Simulation summary

Task: estimate the PBE+D3(BJ) result for a two-dimensional crystal of WS$_{2}$ (tungsten disulphide) in P6$_{3}$/mmc, #194 (2-layer slab).
Answer: CBM depth below vacuum 3.9 eV
In experiments on WS2 (R3m), the electron affinity is 3.62 eV (film, 1 layer, inverse photoemission with UPS).

Q: What does DFT-PBEsol give for the (010) surface of orthorhombic Sr2Si in Pnma (10.3 Å film)?
A: The CBM depth below vacuum is 2.5 eV.

Task: estimate the DFT-PBE result for a (11-20) slab of Cd$_{2}$AsCl in P3m1, #156 (t$_{film}$ = 8.8 Å).
Answer: CBM depth below vacuum 4.4 eV

Q: What does PBEsol+D3(BJ) give for the (11-20) surface of KSr2AsI2 in P-6m2 (9.0 Å film)?
A: The CBM depth below vacuum is 1.8 eV.

Task: estimate the DFT-PBE result for a (001) slab of rock salt zinc(II) oxide in Fm-3m, #225 (t$_{film}$ = 10.7 Å).
Answer: CBM depth below vacuum 4.3 eV
When ZnO (wurtzite, P63mc) is measured, the electron affinity is 4.35 eV.

Q: What does PBE0@PBE give for a (100) slab of MgZn$_{4}$S$_{5}$ in I-4, #82 (t$_{film}$ = 17.1 Å)?
A: The CBM depth below vacuum is 3.7 eV.

Q: What does DFT-PBEsol give for a (11-20) slab of Al$_{2}$AsBi in P3m1, #156 (t$_{film}$ = 6.4 Å)?
A: The CBM depth below vacuum is 4.5 eV.

Q: What does HSE06@PBE give for the (110) surface of rutile SnO2 in P42/mnm (6.8 Å film)?
A: The CBM depth below vacuum is 6.5 eV.
Measurements on SnO2 (P42/mnm) find an electron affinity of 4.8 eV.

Task: estimate the DFT-r2SCAN result for a (010) slab of ScTaO$_{4}$ (scandium tantalate) in P-1, #2 (t$_{film}$ = 10.2 Å).
Answer: CBM depth below vacuum 0.8 eV

Task: estimate the DFT-HSE06 result for a sheet of InSbSe3 (remark: doubtful).
Answer: CBM depth below vacuum 5.0 eV

Task: estimate the DFT-PBEsol result for a two-dimensional crystal of Y$_{2}$Te$_{2}$Se.
Answer: CBM depth below vacuum 5.0 eV

Q: What does DFT-PBE give for the (11-20) surface of Y2CH2 in P-3m1 (7.3 Å film)?
A: The CBM depth below vacuum is 2.3 eV.

Task: estimate the DFT-PBEsol result for a (11-20) slab of Ga$_{2}$BAs$_{3}$ in P3m1, #156 (t$_{film}$ = 3.9 Å).
Answer: CBM depth below vacuum 3.8 eV

Task: estimate the DFT-PBE result for a (100) slab of Ge$_{2}$Si in Pmn2$_{1}$, #31 (6.0 Å slab, dangling bonds saturated with H).
Answer: CBM depth below vacuum 3.2 eV

Task: estimate the PBEsol+D3 result for a (100) slab of InGa$_{2}$Sb$_{3}$ in I-4m2, #119 (t$_{film}$ = 4.4 Å).
Answer: CBM depth below vacuum 3.8 eV

Task: estimate the DFT (LDA) result for a two-dimensional crystal of HfSn$_{4}$S$_{10}$ in C2/m, #12 (thickness 1 layer) (remark: doubtful: the k-mesh, or the interpolation on it, may be too coarse).
Answer: CBM depth below vacuum 5.9 eV